Calculated properties

r2SCAN predicts that MnSnSbAsO8 (space group Cm) (remark: doubtful: it includes the strain energy of another functional's geometry) has a formation enthalpy of -1.55 eV atom⁻¹.
MACE-MPA-0 (machine-learned potential) predicts that the (100) surface of TiCoSi (space group Pnma) (6.1 Å film) has a surface energy per unit area of 2.76 J m-2.
PBEsol predicts that the (100) surface of CoAgSn2 (space group Pmn21) (5.8 Å film) has an average nearest-neighbour interatomic distance of 2.509 angstrom, a height difference between the highest and lowest nuclei in the film of 5.206 angstrom and a minimum interatomic distance of 2.394 angstrom.
LDA predicts that the (100) surface of PtNiAl2 (space group I4/mmm) (6.2 Å film) (remark: doubtful: it includes the strain energy of another functional's geometry) has a surface energy per unit area of 1.82 J m-2.
PBE+U gives VTaLiNaO6 (space group R3) (remark: doubtful: it includes the strain energy of another functional's geometry) an energy of mixing ΔE_mix (reference states: Li2TaVO6 and Na2TaVO6, both in space group R3) of 14.32 meV per atom.
PBE+D3(BJ) gives a 2D sheet of HgSiCSe (space group R3m) (4 layers) an average nearest-neighbour interatomic distance of 2.071 angstrom, a height difference Δz between the highest and lowest atoms of 22.34 angstrom and an average interlayer spacing of 6.348 angstrom.
PBEsol gives a boron atom occupying a carbon lattice site in NbVC2 (space group P-6m2) (1 in 18) a DOS near EF (about ±0.4 eV) of 0.715 states/eV per atom.
r2SCAN gives the (001) surface of Si (space group Ia-3) (6.7 Å film, hydrogen-capped) an electron affinity (EA) of 3.49 eV.
LDA predicts that a sheet of 1T-HfSe2 (space group P-3m1) (4 layers) has a calculated lowest direct bandgap of 1.529 eV. In the lab, bulk HfSe2 (1T, P-3m1) shows a smallest direct gap of 2.02 eV (reflectivity).
PBE gives the (100) surface of Zn5S2Se2Te (space group Imm2) (4.0 Å film) (remark: doubtful: it includes the strain energy of another functional's geometry) a surface energy per unit area of 0.34 J m-2.
GFN1-xTB (tight binding) predicts that Al2Ga2NAs2P (space group Pm) has an energy of mixing ΔE_mix (reference states: Ga2Al2NP3 and Ga2Al2NAs3, both in space group Pm) of -19.21 meV per atom.
PET-OMat-S (machine-learned potential) gives the (11-20) face of Ge3C (space group P3m1) (7.1 Å film) a surface energy per unit area of 0.33 J m-2.
PBE gives the (10-10) face of epsilon-TaN (space group P-62m) (15.1 Å film) a WF of 3.86 eV. Experimentally, TaN (phase not stated) has a work function of 4.3 eV (film, approximate, gate metal).
PBE0@PBE gives the (10-10) surface of wurtzite GaAs (space group P63mc) (3.5 Å film) a calculated lowest direct bandgap of 3.237 eV. As measured, bulk GaAs (zincblende, F-43m) has a band gap of 1.43 eV.
SevenNet-l3i5 (machine-learned potential) predicts that ordered Ga0.6Al0.4As (space group Cm) has a formation enthalpy of -0.41 eV atom⁻¹.
PBEsol predicts that the (11-20) face of Sn2CuPt (space group P-3m1) (4.1 Å film) has a calculated bandgap of 0.00 eV.
PBEsol gives a neutral sulfur vacancy defect in Zn3MgS2Se2 (space group Amm2) (32-atom cell, from the pure elements) an E_form of 3.70 eV.
r2SCAN+rVV10 gives a phosphorus atom occupying a sulfur lattice site (site 1 of 7) in Mo2W2S7Te (space group P3m1) (1 in 21) an energy of substitution of 1.78 eV.
SevenNet-l3i5 (machine-learned potential) gives a neutral germanium vacancy defect (site 2 of 3) in GeC (space group Imm2) (30-atom cell, Ge-rich) an E_form of 0.21 eV.
r2SCAN gives the (001) face of Ta2HfC3 (space group Immm) (9.6 Å film) a WF of 4.28 eV.
r2SCAN+D3(BJ) gives a neutral oxygen vacancy defect (site 1 of 2) in Hg2SO4 (space group P2/c) (28-atom cell, from the pure elements) an E_form of 2.58 eV.
r2SCAN predicts that a neutral vanadium vacancy defect (site 2 of 2) in VN (space group P63/mmc) (32-atom cell) (remark: doubtful) has a DOS near EF (about ±0.4 eV) of 0.367 states/eV per atom, a DOS spin polarization near EF of 15.76 %, a cell spin magnetic moment of 5.935 Bohr magnetons and a largest local spin magnetic moment μ_spin of 1.171 Bohr magnetons.
PBE predicts that a tin atom occupying an antimony lattice site in a sheet of Sb2Se3 (1 in 14) has an ionization potential of 5.22 eV.
LDA gives In3GaSe3S3 (space group P1) (remark: doubtful) a DOS near EF (about ±0.4 eV) of 0.024 states/eV per atom.
HSE06 predicts that a germanium atom occupying an antimony lattice site in hexagonal Rb3Sb (1 in 6) (remark: doubtful) has a cell spin magnetic moment of 1 Bohr magnetons.
PBE gives the (001) face of B1 GdN (19.9 Å film) (remark: doubtful) a DOS near EF (about ±0.2 eV) of 0.023 states/eV per atom and a DOS spin polarization near EF of 91.27 %.
PBEsol gives SnZnAsSb (space group R3m) a formation enthalpy of -0.05 eV atom⁻¹.
PBEsol predicts that the (010) face of ordered Zr0.5Ti0.5S2 (space group P21/m) (3.7 Å film) has a calculated lowest direct bandgap of 1.449 eV.
HSE06@PBE predicts that W3Te5S (space group Cm) has a calculated bandgap of 1.24 eV.
HSEsol predicts that the (010) face of SnCu2S3 (space group Cc) (16.9 Å film) has a calculated bandgap of 0.78 eV.
PBEsol predicts that the (001) face of beta-SnF2 (space group P212121) (16.3 Å film) has a surface energy per unit area of 0.15 J m-2.
r2SCAN predicts that Ag2Se (space group Fm-3m) has a calculated bandgap of 0.00 eV. When Ag2Se (P212121) is measured, the band gap is 0.2 eV (polycrystal).